How well do first-principles methods describe Pb2In2Si2O9 (Pna21)?

Volume
- calculated, r²SCAN: 14.34 Å³/atom
- lab: 14.01 Å³/atom (diffraction)